When orthorhombic CsLi2FeO3 (Pmmn, No. 59) is calculated with r2SCAN, the magnetic moment is 0.00 μB/atom.
We ran PBE on tetragonal Cr2MnFe (P4/mmm, No. 123) (remark: doubtful) and found that its magnetic moment is 0.64 μB/atom.
We ran r2SCAN+rVV10 on monoclinic CrNiAs2Se6 (C2, No. 5) (at 8 GPa) and found that its magnetic moment is 0.20 μB/atom.
When monoclinic Ca2CoAl3O8 (P2_1, No. 4) is calculated with r2SCAN, the magnetic moment is 0.00 μB/atom.
When rhombohedral Li3Cr4O8 (R-3m, No. 166) is calculated with PBE+U, the magnetic moment is 0.73 μB/atom.
Experimentally, unstrained MnSi (cubic B20, P213) has a saturation moment per atom of 0.2 μB (single crystal, SQUID magnetometry). We ran LDA on B20 MnSi (P213) (+2% biaxial strain in the (111) plane) and found that its magnetic moment is 0.53 μB/atom.
When γ-HMnO2 (+1.5% shear deformation between [100] and [010]) is calculated with PBEsol, the magnetic moment is 0.00 μB/atom.
We ran rev-vdW-DF2 on monoclinic CuFeI4 (Cm, No. 8) ((001) plane strained biaxially by -4.5%) and found that its magnetic moment is 0.65 μB/atom.